DFT results

trigonal Ge2 Nb3 Si1 Ti3 [P31m] by PBEsol => density of states within about 0.4 eV of the Fermi energy 0.789 states/eV per atom
rhombohedral Au1 Bi6 Pd1 [R-3], neutral vacant Au site, 32-atom cell by r2SCAN+SOC => density of states within about 0.4 eV of the Fermi energy 0.530 states/eV per atom
tetragonal Cu1 Ni1 Pt2 Ti2 Zn2 [P-4m2] by OFR2 => density of states within about 0.4 eV of the Fermi energy 0.691 states/eV per atom
tetragonal Co1 Cu2 O2 S2 Sr2 [I4/mmm] by r2SCAN => density of states within about 0.4 eV of the Fermi energy 0.135 states/eV per atom, degree of spin polarisation around EF -68.22 %, maximum local spin moment 2.441 μ_B; vs experiment: ordered moment 3.81 μB (for Co, powder neutron diffraction)
tetragonal Ga1 Ge4 La2 Zn3 [P-4m2] by r2SCAN+SOC => density of states within about 0.4 eV of the Fermi energy 0.310 states/eV per atom
cubic Bi1 Cu6 O8 [Fm-3m], neutral Cu self-interstitial, 30-atom cell by HSE06 => density of states within about 0.4 eV of the Fermi energy 0.408 states/eV per atom
ZrNbRu2 [P4/mmm], neutral Nb-on-Ru antisite, 32-atom cell by r2SCAN => density of states within about 0.4 eV of the Fermi energy 0.732 states/eV per atom
rhombohedral Ni4 O8 Sr1 [R-3m], Sb at the Ni position (site 1 of 2), 1 in 8 by PBEsol => density of states within about 0.4 eV of the Fermi energy 0.411 states/eV per atom, degree of spin polarisation around EF 43.29 %, net spin magnetic moment per cell 4.913 μ_B, maximum local spin moment 1.155 μ_B